Simulation summary

- S in P3221: PBE+D3(BJ) bulk modulus 19 GPa [observed: S (orthorhombic, Fddd): bulk modulus = 7.61 GPa]
- face-centered cubic Ti: CHGNet 0.3.0 (machine-learned potential) bulk modulus 83 GPa [observed: Ti (phase not stated): bulk modulus = 109.4 GPa (100 K, isothermal)]
- Zn2PCl in P3m1: PBE+D3(BJ) bulk modulus 39 GPa
- CsCl-type AlRu: GGA-PBEsol bulk modulus 221 GPa [observed: bulk modulus = 208 GPa (polycrystal, experimental column of Table 8)]
- Ni7IrGe2Si6 in Pm: MACE-MPA-0 (machine-learned potential) bulk modulus 159 GPa
- Li4BaSe2I2 in P4/mmm: PBE+D3 bulk modulus 23 GPa
- L12 NbCo3 in Pm-3m: MACE-MPA-0 (machine-learned potential) bulk modulus 235 GPa
- GaIn2N3 in P3m1: GGA-PBEsol bulk modulus 147 GPa
- Al2AsSb in C222: GGA-PBEsol bulk modulus 62 GPa
- ZnMgSi2O6 in R3: DFT-LDA bulk modulus 219 GPa
- Ga2PAs in P3m1: GGA-PBE bulk modulus 68 GPa
- Nb3Zr2N5 in I4/mmm: PET-OMat-S (machine-learned potential) bulk modulus 265 GPa
- ordered Ta0.2Nb0.8C in R-3m: PET-OMAD-S (machine-learned potential) bulk modulus 275 GPa
- MgO in F-43m: r²SCAN bulk modulus 125 GPa [observed: MgO (cubic, Fm-3m): bulk modulus = 160 GPa]
- Rh3Ir3HfAs4 in Amm2: MACE-MPA-0 (machine-learned potential) bulk modulus 211 GPa
- VWO4 in P21/c: PET-OMat-S (machine-learned potential) bulk modulus 205 GPa
- MoZrN2 in P-3m1: MACE-MPA-0 (machine-learned potential) bulk modulus 274 GPa
- Cs2FCl in R-3m: SevenNet-0 (machine-learned potential) bulk modulus 17 GPa
- Zn6SSe3Te2 in P3m1: optB88-vdW bulk modulus 63 GPa
- Ni4PdPtFe2 in Pmmm: PET-OMat-S (machine-learned potential) bulk modulus 167 GPa
- Ni3Pt2Co in Cm: MACE-MPA-0 (machine-learned potential) bulk modulus 217 GPa
- MoTa3C4 in Pm-3m: PET-OMat-S (machine-learned potential) bulk modulus 325 GPa
- ordered Sn0.5Si0.5O2 in Cmmm: r2SCAN+D3(BJ)-ATM bulk modulus 263 GPa
- Be2Zn2S3Se in P3m1: GGA-PBE bulk modulus 74 GPa